Formula; Space group; Case; Theory; Average volume per atom [Å3/atom]; experimental value
Li₃PTeSe₃; Cm, No. 8; (100) in-plane biaxial strain of +1.5%; r²SCAN; 25.1; -
InAuNiSn; P3m1, No. 156; (112̄0) in-plane biaxial strain of -0.75%; PET-OMat-S (machine-learned potential); 20.1; -
KRbAgRhF₆; F4̄3m, No. 216; -; r²SCAN; 16.1; -
Ti₄WNi₃; P4/mmm, No. 123; -; r²SCAN; 14.0; -
Al₂B₂PAs₃; Cm, No. 8; -; r²SCAN; 17.5; -
body-centered cubic Ta; -; +1.2% uniaxial deformation along [111]; HSE06; 18.2; unstrained Ta (Im-3m): volume = 18.06 Å³/atom (diffraction)
HfV₃O₈; Immm, No. 71; -; SevenNet-0 (machine-learned potential); 11.0; -
ordered Cd₀.₆Zn₀.₄Se₀.₄Te₀.₆; R3m, No. 160; (0001) in-plane biaxial strain of +1.5%; r²SCAN+D3(BJ); 30.0; -
HfWTi₂Si₄; Pm, No. 6; -; HISS+SOC; 14.7; -
mazorite (Ba₃P₂O₈); -; -; r²SCAN; 14.7; volume = 14.63 Å³/atom (300 K, diffraction)
KSnF₃; P2₁/m, No. 11; -; LDA; 18.0; KSnF3 (P-1): volume = 19.00 Å³/atom (293 K, diffraction)
ZrTiAg; I4mm, No. 107; -2% uniaxial deformation along [100]; r²SCAN+D3(BJ); 18.6; -